First-principles data

Task: estimate the rVV10 result for XeF₄ in I4/m (at 4 GPa).
Answer: lowest zone-center optical phonon frequency (negative if imaginary) 172.9 1/cm

Task: estimate the EAM (force field) result for FeCoNi3 in Cmcm.
Answer: average volume per atom 11.1 Å³/atom

Q: What does LAK give for SnIn2GeP4 in Fmm2?
A: The average DOS within approximately ±0.2 eV of the Fermi level is 0.078 states/eV per atom.

Task: estimate the MACE-MPA-0 (machine-learned potential) result for In₂Se in P3̄m1.
Answer: average volume per atom 28.6 Å³/atom

Q: What does rVV10 give for VMo₃S₇Se in P3m1 (on the lattice of VSn3S7Se)?
A: The mean NN distance is 2.526 angstrom and the Mo-site bond length averaged over the 6 nearest neighbours is 2.550 angstrom.

Q: What does r²SCAN give for TaPd₆Al in P4/mmm?
A: The formation energy is -0.59 eV/atom.

Task: estimate the HSE result for MgMn2Zn3S2Se4 in Cm.
Answer: calculated energy gap 2.19 eV

Task: estimate the r²SCAN result for Cu₂BiScSe₄ in Amm2.
Answer: average volume per atom 25.1 Å³/atom

Q: What does GGA-PBEsol give for Sc4In3N7 in I4/mmm (+0.5% biaxial strain in the (001) plane)?
A: The direction-averaged hole mass m_h (harmonic mean) is 0.492 m_0, the elastic strain energy is 0.597 meV/atom and the half-trace of the in-plane stress tensor (compression negative) is 1.776 GPa.

Task: estimate the DFT-LDA result for TaAu₅ in P4/mmm (+0.75% uniaxial strain along [100]).
Answer: average DOS within approximately ±0.2 eV of the Fermi level 0.462 states/eV per atom, elastic strain energy 0.367 meV/atom and uniaxial stress (tension positive) 1.017 GPa

Task: estimate the r²SCAN result for NiAuAl₄ in P3m1 (remark: doubtful).
Answer: average DOS within approximately ±0.2 eV of the Fermi level 0.326 states/eV per atom

Q: What does r2SCAN0 give for SrZrO₃ in Cmcm?
A: The calculated energy gap is 6.21 eV.

Q: What does HSE06+D3 give for alpha-CO?
A: The calculated minimum vertical band gap is 8.047 eV.

Task: estimate the GGA-PBEsol result for InScAl2N4 in P3m1 (on the lattice of InGaAl2N4).
Answer: lowest zone-center optical phonon frequency (negative if imaginary) 59.78 1/cm, mean clamped-ion dielectric constant 5.859 and direction-averaged n(0) 2.420

Q: What does r2SCAN+rVV10 give for Re₈Ge in I4/mmm?
A: The formation energy is 0.12 eV/atom.

Q: What does vdW-DF-C09 give for LaTlSeTe in P6̄m2 (-1.6% biaxial strain in the (0001) plane)?
A: The average volume per atom is 33.3 Å³/atom.

Task: estimate the HSE result for NbW₅Mo in Fmm2 (+2% biaxial strain in the (010) plane, other dimensions held).
Answer: calculated energy gap 0.00 eV

Q: What does GGA-PBEsol give for CaReF₆ in R3̄m?
A: The calculated energy gap is 1.56 eV.

Q: What does r2SCAN+rVV10 give for Ir8Ni in I4/mmm (+1.5% uniaxial strain along [100], other dimensions held)?
A: The average DOS within approximately ±0.2 eV of the Fermi level is 1.068 states/eV per atom.

Task: estimate the HSE result for Co₄Pd₃Fe₂ in C2/m (remark: doubtful: it includes the strain energy of another functional's geometry).
Answer: formation energy -0.16 eV/atom

Task: estimate the PBEsol+D3 result for HgBi2 in P-3m1.
Answer: average volume per atom 29.8 Å³/atom

Task: estimate the PET-OMat-S (machine-learned potential) result for Co₂IrSi₂ in P3m1.
Answer: compression modulus 172 GPa

Task: estimate the HSE result for Rb2InBiI6 in Fm-3m.
Answer: onset energy of strong light absorption (abs. coeff. 10/μm) 1.668 eV, optical reflectivity at a wavelength of 589 nm 30.31 %, refractive index at 589 nm 2.869, imaginary refractive index (589 nm) 1.224, refractive index at 193 nm 1.891 and imaginary refractive index (193 nm) 0.459

Q: What does HSE give for C40 VSi2 in P6222?
A: The average DOS within approximately ±0.2 eV of the Fermi level is 0.316 states/eV per atom.

Q: What does GGA-PBEsol give for α-WSnO₄ (+4.5% shear strain between [001] and [100])?
A: The calculated energy gap is 1.03 eV.
Experiment gives unstrained WSnO4 (α, orthorhombic, Pnna) a band gap of 1.7 eV.

Task: estimate the GGA-PBEsol result for Ni₅Co₂Cu₄ in Cm.
Answer: calculated energy gap 0.00 eV

Task: estimate the PBE+U result for CoBi₂CrO₆ in P1̄.
Answer: total magnetic moment per atom 0.40 Bohr magnetons per atom

Task: estimate the vdW-DF2 result for TiPd7 in P-6m2 (remark: doubtful: it includes the strain energy of another functional's geometry).
Answer: formation energy -0.20 eV/atom

Q: What does MACE-MPA-0+D3(BJ) (machine-learned potential) give for Sr2SiO4 in I4/mmm?
A: The C44 is 78.58 GPa, the Poisson's ratio (Voigt–Reuss–Hill average) is 0.242, the polycrystalline longitudinal sound velocity is 6.963 km/s, the S-wave velocity of the polycrystalline material is 4.064 km/s and the Debye temperature from elastic constants is 585.0 K.

Q: What does MACE-MPA-0 (machine-learned potential) give for zinc-blende GaN in F-43m?
A: The average volume per atom is 11.7 Å³/atom.
Measurements on GaN (P63mc) find a volume of 11.52 Å³/atom (diffraction).

Task: estimate the HISS result for CTe₂ in Cmce (at 3 GPa).
Answer: calculated energy gap 0.00 eV

Q: What does SG4 give for Hg7Al in Fm-3m?
A: The average DOS within approximately ±0.2 eV of the Fermi level is 0.334 states/eV per atom.